According to PBE, the (100) surface plane of iron chloride FeCl₂ (No. 136) (slab thickness = 8.9 Å) (remark: not the ground state) has a work function of 5.68 eV.

At the PBE level, the (100) surface plane of CrB-type YSi (No. 63) (slab thickness = 4.3 Å) shows a work function of 3.62 eV.

According to PBE, a (001)-oriented slab of barium platinum silicide BaPtSi (thickness: approx. 10 Å, indexing: ordered cell) has a work function of 3.01 eV.

At the PBE level, the (101̄0) surface plane of NbSiC₂ (No. 186) (slab thickness = 11.0 Å) shows a work function of 3.39 eV.

At the PBE level, the (110) surface plane of L10 TiAl (slab thickness = 8.0 Å) shows a work function of 4.05 eV.

At the r2SCAN level, the (111) surface plane of Ni (No. 225) (slab thickness = 8.1 Å) shows a work function of 4.90 eV. As measured, the (111) surface of Ni (Fm-3m) has a work function of 5.2 eV ((111) face).

According to PBEsol, the (100) surface of MnFeCo (I4mm) (4.2 Å film) has a work function of 3.99 eV.

According to LDA, the (001) surface of Cu (Fm-3m) (10.9 Å film) has a work function of 4.93 eV. As measured, it has a work function of 4.59 eV (fcc, single crystal, (001) face).

At the PBE level, the (100) surface plane of titanium niobium oxide TiNbO₄ (No. 119) (slab thickness = 7.8 Å) shows a work function of 3.77 eV.

At the PBE level, Sb substituting for Te in a sheet of GaTe (1 in 18) shows a work function of 5.10 eV.

At the PBEsol level, the (010) surface of FeB-type LaSi (Pnma) (7.9 Å film) shows a work function of 2.94 eV.

At the PBEsol level, the (101) surface plane of copper thallium selenide Cu₂TlSe₂ (No. 139) (slab thickness = 11.0 Å) shows a work function of 5.21 eV.

At the LDA level, the (010) surface of TaW (Imma) (6.8 Å film) shows a work function of 5.00 eV.

According to LDA+SOC, a 2D form of tantalum sulfide TaS₂ (No. 166) (2 layers thick) has a work function of 5.38 eV. Experiment gives TaS2 (P63/mmc) a work function of 5.6 eV.

According to r2SCAN, the (110) surface plane of intermetallic RuFe₂Ni (No. 123) (slab thickness = 8.4 Å) has a work function of 4.77 eV.

According to PBEsol, the (110) surface plane of beta1-NiZn (slab thickness = 3.8 Å) has a work function of 4.52 eV.

At the PBE level, the (110) surface plane of fcc Au (slab thickness = 10.1 Å) shows a work function of 4.96 eV. When it is measured, the work function is 5.37 eV (fcc, (110) face).

According to optB88-vdW, the (110) surface plane of B2 FeRh (slab thickness = 8.5 Å) has a work function of 4.77 eV.

According to PBEsol, a (100) film of SrSnP (about 9 Å thick (on the ordered crystal's own axes), with Ga for the outermost Sn) has a work function of 3.20 eV.

At the LDA level, a (001) film of HfPdSi (about 11 Å thick, with Ni for the outermost Si) shows a work function of 3.48 eV.

According to PBE, the (112̄0) surface plane of platinum nickel silicide PtNi₂Si₆ (No. 164) (slab thickness = 3.9 Å) has a work function of 4.57 eV.

According to PBEsol, the (112̄0) surface plane of Pb₄S₃Se (No. 166) (slab thickness = 10.5 Å) has a work function of 4.38 eV.

At the LDA level, a (001)-oriented slab of intermetallic Rh₂Al₉ (around 9 angstroms thick, outermost aluminum swapped out for platinum) shows a work function of 4.72 eV.

According to PBEsol, the (101) surface plane of lanthanum manganese silicide LaMn₂Si₂ (No. 139) (slab thickness = 7.4 Å) has a work function of 4.44 eV.